Computed values

Cu2NiSn (space group Amm2), -1.2% uniaxial strain along [010] by SevenNet-0 (machine-learned potential) → energy relative to the unstrained cell 0.486 meV/atom, uniaxial stress, positive in tension -0.946 GPa
In2PSb (space group P3m1, no. 156) by DFT-PBE → elastic constant C33 93.04 GPa, elastic constant C44 18.53 GPa
ZrTiS2Se2, nanosheet, +2% uniaxial strain along the shortest lattice vector, other dimensions fixed by DFT-PBE (remark: doubtful) → ionization energy 5.55 eV
Sb (space group P4/mmm, no. 123) by WC → volume 28.7 Å³/atom; vs experimental value: Sb (R-3m): volume = 29.96 Å³/atom (4 K, diffraction)
Au2CuInSn4 (space group P2/m, no. 10), uniaxial [100] strain of +1.5% by MACE-MPA-0 (machine-learned potential) → energy relative to the unstrained cell 0.876 meV/atom, uniaxial stress, positive in tension 0.751 GPa
CdInAlO4 (space group R3m), +0.75% biaxial strain in the (0001) plane by DFT-PBEsol → lattice constant a 3.346 Å, lattice constant c 26.82 Å, density 6.097 g/cm³, mean distance to the nearest neighbour 1.999 Å, shortest distance from In to its first shell of neighbours 2.179 Å, longest distance from In to its first shell of neighbours 2.218 Å
purple plague (AuAl2), at 16 GPa by EAM (force field) → volume 16.6 Å³/atom; vs experimental value: AuAl2 (Fm-3m) at ambient pressure: volume = 18.00 Å³/atom (diffraction)
CdZn3O4 (space group Cm, no. 8), uniaxial [100] strain of +2% by PBE+D3(BJ) → mean electron effective mass 0.10 m_e
GaVGe2 (space group R3m, no. 160), at 1 GPa by PBE+D3(BJ) → density of states within about 0.2 eV of the Fermi level 0.694 states/eV per atom, mean Fermi velocity 4.344 10⁵ m/s
orthorhombic CsPbBr3 (space group Pnma, no. 62), uniaxial [100] strain of +2% by DFT-PBE → hole mass (harmonic mean over directions) 1.592 m_e; vs experimental value: unstrained CsPbBr3 (Pnma): hole mass = 0.26 m_e (angle-resolved photoelectron spectroscopy)
Hg4MgSeTe4 (space group I-4, no. 82) by DFT-PBEsol (remark: without LO-TO splitting) → highest zone-center phonon frequency 252 cm-1
Mo2SeTe3 (space group P3m1) by DFT (LDA) → calculated band gap 0.46 eV
TaP2 (space group C2/m) by DFT-PBE → formation energy -0.73 eV/atom
RuFeTe2Se2 (space group P2/m, no. 10), (100) biaxial strain, ε = +1.5% by DFT-HSE06 (remark: doubtful) → calculated smallest direct gap 1.045 eV
Rb2SeCl3I3 (space group R3m), at 6 GPa by DFT-r2SCAN → calculated smallest direct gap 1.062 eV
L1₁-ordered PtCu by DFT-PBEsol → lattice constant a 2.696 Å, lattice constant c 12.77 Å, density 16.03 g/cm³, mean distance to the nearest neighbour 2.637 Å, shortest distance from Pt to its first shell of neighbours 2.637 Å, longest distance from Pt to its first shell of neighbours 2.696 Å; vs experimental value: a = 2.7, c = 12.9 Å (L1_1 (rhombohedral, ordered)); PtCu (hongshiite, R-3m): density = 15.63 g/cm³
K3Re2OBr10 (space group I4/mmm, no. 139) by LAK (remark: doubtful: it includes the strain energy of another functional's geometry) → formation energy -1.30 eV/atom
CdZnTe2 (space group P3m1), +1.6% uniaxial strain along [1-100], other dimensions held by HSE06@PBE → calculated smallest direct gap 1.488 eV
AlPO4 (space group I-4, no. 82), (001) biaxial strain, ε = -2.25% by DFT (LDA) → calculated band gap 6.00 eV; vs experimental value: unstrained AlPO4 (phase not stated): optical gap = 8.1 eV
HfTi2MoO8 (space group Imm2, no. 44) by DFT-r2SCAN → volume 11.2 Å³/atom
BAs (space group P63mc, no. 186), in the BP lattice by DFT (LDA) → calculated smallest direct gap 2.800 eV; vs experimental value: unstrained BAs (zinc blende, F-43m): smallest direct gap = 4.12 eV (300 K, spectroscopic ellipsometry)
Cd2Zn3S3Se2 (space group R3m, no. 160), (0001) biaxial strain, ε = -0.8% by Stillinger-Weber (force field) → volume 22.8 Å³/atom
BaSrHfTiO6 (space group Pmmm, no. 47), (100) biaxial strain, ε = +2% by PET-OMAD-S (machine-learned potential) → volume 13.5 Å³/atom
Na2CoNiO4 (space group P-3m1, no. 164), (0001) biaxial strain, ε = -0.8% by CHGNet 0.3.0 (machine-learned potential) → energy relative to the unstrained cell 0.884 meV/atom, mean in-plane stress, positive in tension -1.595 GPa
Pb2CaI6 (space group P3m1) by DFT (LDA) → mean electron effective mass 0.32 m_e
MgCd2Zn3Se6 (space group P31m, no. 157) by DFT-PBE → calculated smallest direct gap 1.251 eV
ScAuGe (space group P63mc, no. 186) by DFT (LDA) → volume 17.7 Å³/atom; vs experimental value: volume = 18.34 Å³/atom (diffraction)
Nb4BCO2 (space group P-3m1) by DFT-PBEsol → density of states within about 0.2 eV of the Fermi level 0.337 states/eV per atom
HfMoCo4 (space group F-43m, no. 216) by SevenNet-l3i5 (machine-learned potential) → formation energy -0.24 eV/atom
MnP-type NiSi, uniaxial [010] strain of -1% by GFN1-xTB (tight binding) (remark: doubtful: it relaxed to a cell whose proportions differ from the given one's by over 8%) → volume 13.9 Å³/atom; vs experimental value: unstrained NiSi (Pnma): volume = 12.09 Å³/atom (diffraction)
Mo3TiS8 (space group P-6m2, no. 187) by r2SCAN+rVV10 (remark: doubtful: it includes the strain energy of another functional's geometry) → formation energy -1.13 eV/atom
3R-CuInO2, (11-20) biaxial strain, ε = +0.8% by SevenNet-l3i5 (machine-learned potential) (remark: without LO-TO splitting) → highest zone-center phonon frequency 604 cm-1; vs experimental value: unstrained CuInO2 (3-layer polytype, R-3m): highest zone-centre phonon = 678 cm⁻¹ (powder, Raman)